* TiNbCo4 [F-43m, #216]: DFT-r2SCAN density of states within about 0.2 eV of the Fermi energy 1.084 states/eV per atom, spin polarization near the Fermi level 30.17 %
* TiTe2, sheet: SevenNet-l3i5 (machine-learned potential) mean 2D Young's modulus 33.02 N/m
* Sc6C5N [C2/m, #12]: PET-OMat-S (machine-learned potential) (remark: without LO-TO splitting) highest Γ-point phonon frequency 543 cm⁻¹
* TlNbGe2 [P6_3mc, #186]: DFT-PBE formation enthalpy 0.29 eV/atom
* Sr2HfZrO6 [Amm2]: rVV10 (remark: doubtful) directionally averaged hole effective mass (harmonic mean) 1.374 m₀
* Al [Ia-3, #206], at p = 2.5 GPa: DFT-PBE density of states within about 0.2 eV of the Fermi energy 0.642 states/eV per atom
* PbFI, sheet, -1.5% biaxial strain in its plane: vdW-DF-cx ionisation energy 6.42 eV
* Fe6CoPt [P4/mmm, #123], under biaxial strain of +1% in the (001) plane: DFT-r2SCAN net magnetization 2.40 μ_B/atom
* rock-salt AgCl [Fm-3m, #225], NaCl-type starting structure: PBE+D3(BJ) volume per atom 21.2 A^3/atom; vs lab value: volume 21.33 Å³/atom (diffraction)
* CaPbNb2O6 [Amm2, #38], -1.5% [100] uniaxial strain: DFT-PBEsol a-axis lattice constant 3.977 Å, lattice parameter b 7.967 Å, cell parameter along the c axis 7.980 Å, ρ 6.950 g/cm3, mean nearest-neighbor separation 2.119 Å, shortest Ca–neighbor distance in the first coordination shell 2.536 Å
* Os [P6_3/mmc, #194]: DFT-PBE density of states within about 0.2 eV of the Fermi energy 0.602 states/eV per atom, mean Fermi velocity ⟨vF⟩ 7.797 10⁵ m/s, Voigt–Reuss–Hill shear modulus 271.6 GPa, modulus of elasticity (Hill average) 669.6 GPa, second-order elastic constant C11 762.1 GPa, second-order elastic constant C12 233.0 GPa; vs lab value: shear modulus 275.2 GPa (single crystal, Hill average of measured single-crystal constants), Young's modulus 620 GPa (hexagonal, 298 K), C11 749.5 GPa (single crystal, 300 K), C12 229.9 GPa (single crystal, 300 K)
* CdHgPBr [Pmm2, #25], +1% [010] uniaxial strain: MACE-MPA-0 (machine-learned potential) volume per atom 31.1 A^3/atom